First-principles data

Ge₂WN₄ (space group No. 194) by HSE → calculated least direct gap 2.36 eV, calculated band gap with spin-orbit coupling 1.49 eV
HfMgAc₂Te₆ (space group No. 14) by HSE → calculated least direct gap 0.33 eV
pyrite platinum pernitride by HSE → calculated least direct gap 2.82 eV, calculated band gap with spin-orbit coupling 2.53 eV
chalcopyrite In₀.₅Ga₀.₅Sb by HSE → calculated least direct gap 0.57 eV, calculated band gap with spin-orbit coupling 0.33 eV; vs measured: In0.5Ga0.5Sb (alloy, F-43m): band gap 0.43 eV, band gap 0.34 eV
ThGeS₄ (space group No. 88) by HSE → calculated least direct gap 1.89 eV
GaSi₂P₃ (space group No. 83) by HSE → calculated least direct gap 1.11 eV
Rh₄GeO₈ (space group No. 216) by HSE → calculated least direct gap 2.37 eV, density 6.77 g/cm³, energy above competing phases 89 meV/atom
spinel cadmium indium selenide by HSE → calculated least direct gap 1.28 eV, calculated band gap with spin-orbit coupling 1.08 eV; vs measured: CdIn2Se4 (P-42m): band gap 1.55 eV (photocurrent spectral response in a photoelectrochemical cell); CdIn2Se4 (α, P-42m): smallest direct gap 1.73 eV (absorption edge)
Cd3BeO4 (space group Pnma) by HSE → calculated least direct gap 1.83 eV
Ruddlesden-Popper barium orthostannate by HSE → calculated least direct gap 4.72 eV, calculated band gap with spin-orbit coupling 4.37 eV
PbZrO4 (space group P2/c) by r2SCANh → calculated least direct gap 3.38 eV, density 7.73 g/cm³, energy above competing phases 34 meV/atom
Ca3N2 (space group P-3m1) by HSE → calculated least direct gap 2.97 eV; vs measured: Ca3N2 (α, anti-bixbyite, Ia-3): band gap 1.55 eV
molybdenum trioxide-II (space group No. 11) by HSE → calculated least direct gap 4.23 eV, calculated band gap with spin-orbit coupling 3.29 eV; vs measured: MoO3 (orthorhombic alpha-MoO3, Pnma): smallest direct gap 3.2 eV (nanostructure, diffuse reflectance spectroscopy); MoO3 (α, Pnma): band gap 3.1 eV
Sn₂In₃Cu₃Pt₂Hf₅ (space group No. 8) by HSE → calculated least direct gap 0.62 eV, calculated band gap with spin-orbit coupling 0.36 eV
Y2Po2O7 (space group Fd-3m) by r²SCAN → calculated least direct gap 1.59 eV
AgCdBeAlS4 (space group Pc) by HSE → calculated least direct gap 3.39 eV
high-pressure orthorhombic tungsten dioxide by HSE → calculated least direct gap 1.59 eV
Li₂SiS₃ (space group No. 36) by HSE → calculated least direct gap 4.35 eV
MgCsP (space group No. 129) by HSE → calculated least direct gap 2.08 eV, calculated band gap with spin-orbit coupling 2.02 eV
TiGeTe₄ (space group No. 36) by HSE → calculated least direct gap 0.86 eV, calculated band gap with spin-orbit coupling 0.61 eV
ordered Ge₀.₁₂₅Si₀.₈₇₅ (space group No. 55) by HSE → calculated least direct gap 1.34 eV, calculated band gap with spin-orbit coupling 1.32 eV
NaBi₃Ge₅O₁₈S (space group No. 1) by r2SCANh → calculated least direct gap 4.53 eV, density 5.27 g/cm³, energy above competing phases 107 meV/atom
Na4Ag2MnCl8 (space group Pmmm) by HSE → calculated least direct gap 3.62 eV
GeTeSe (space group I212121) by HSE → calculated least direct gap 1.45 eV, calculated band gap with spin-orbit coupling 1.14 eV
perovskite KMgF3 (space group Pm-3m) by HSE → calculated least direct gap 9.91 eV
barium gadolinium tantalate (space group No. 87) by HSE → calculated least direct gap 5.04 eV
CrVTeO6 (space group P42nm) by r2SCAN+U → calculated least direct gap 1.54 eV, calculated band gap with spin-orbit coupling 1.53 eV
YGdRb₂O₄ (space group No. 10) by HSE → calculated least direct gap 4.99 eV, calculated band gap with spin-orbit coupling 4.89 eV
anti-K2NiF4-type Sr₄Sb₂O by HSE → calculated least direct gap 1.71 eV, calculated band gap with spin-orbit coupling 1.37 eV
Ag₂Lu₅Na₃O₁₀ (space group No. 166) by HSE → calculated least direct gap 4.53 eV
BaMg2Cl6 (space group P-31m) by HSE → calculated least direct gap 6.91 eV
AgGa11O12F12 (space group C2) by HSE → calculated least direct gap 2.42 eV